Calculated properties

formula & space group & system & functional & result & experimental value \\
\hline
TaWS$_{4}$ & Cm & ultrathin sheet, 1 layer & DFT (LDA) & density of electronic states g(E) within roughly 0.2 eV on either side of the Fermi level 0.454 states/eV per atom & - \\
CsCl-type AlRu & - & substitutional niobium impurity at the aluminum site, 6.25% Nb & rev-vdW-DF2 & density of electronic states g(E) within roughly 0.4 eV on either side of the Fermi level 0.696 states/eV per atom & - \\
KSn$_{2}$Cl$_{5}$ & Fmmm & neutral chlorine vacancy (1-fold site), 32-atom cell & DFT (r2SCAN) & net spin magnetic moment per cell 1 Bohr magnetons; largest local magnetic moment (spin contribution) 0.135 Bohr magnetons & - \\
K$_{2}$TiF$_{6}$ (potassium hexafluorotitanate) & P-3m1 & - & r2SCANh & calculated lowest direct bandgap 6.595 eV & - \\
LiAg$_{3}$ & P6$_{3}$/mmc & - & DFT (r2SCAN) & DOS at E$_{F}$ 0.303 states/eV per atom & - \\
wurtzite AlP & P63mc & (10-10) surface, 16.7 Å film & hybrid DFT (HSE06) & calculated lowest direct bandgap 2.719 eV & bulk AlP (F-43m): smallest direct gap = 3.62 eV (experimental value from Madelung's handbook) \\
NaLiSiH$_{6}$(110) surface & F-43m & 5.0 Å film & PBE+D3(BJ) & calculated E$_{gap}$ 2.3 eV & - \\
MgZnCdO$_{3}$ & Cm & - & DFT (r2SCAN) & harmonic mean of the directional hole effective masses 0.738 m0; energy of mixing ΔE$_{mix}$ (reference states: MgZn$_{2}$O$_{3}$ and MgCd$_{2}$O$_{3}$, both in space group Cm) 0.793 meV/atom & - \\
Ta$_{3}$NbO$_{10}$ & Pm & neutral oxygen vacancy (site 3 of 10), 28-atom cell & DFT-PBE & maximum host-atom displacement 0.185 angstrom & - \\
orthorhombic BaHf2O6Sr & Imm2 & - & DFT (r2SCAN) & ΔH$_{f}$ -3.6 eV per atom & - \\
Sr$_{2}$NCl (strontium nitride chloride) & R-3m & substitutional carbon impurity at the nitrogen site, under +1% of biaxial strain in the (0001) plane, 1 in 7 & r2SCAN+D3(BJ) & calculated E$_{gap}$ (HOMO-LUMO) 0.739 eV & - \\
BaSrHfZrO$_{6}$ & I-4 & - & HSE06@PBE & calculated E$_{gap}$ 5.5 eV & - \\
Ta$_{2}$WMo$_{2}$(010) surface & Cm & 9.1 Å film & RPBE & density of electronic states g(E) within roughly 0.2 eV on either side of the Fermi level 0.855 states/eV per atom & - \\
TiO2-II & Pbcn & (001) surface, 4.9 Å film & DFT-PBE & nearest-neighbor distance averaged over all atoms 1.807 angstrom; geometric slab thickness excluding atomic radii 4.014 angstrom; shortest interatomic distance d$_{min}$ 1.800 angstrom & - \\
CaCdSn & P31m & neutral tin vacancy (next to 6 Ca and 3 Cd), 27-atom cell, from the pure elements & DFT (LDA) & E$_{form}$ 1.9 eV & - \\
HgZnSe$_{2}$(11-20) surface & P3m1 & 6.2 Å film & DFT (LDA) & ionization potential (IP) 5.9 eV & - \\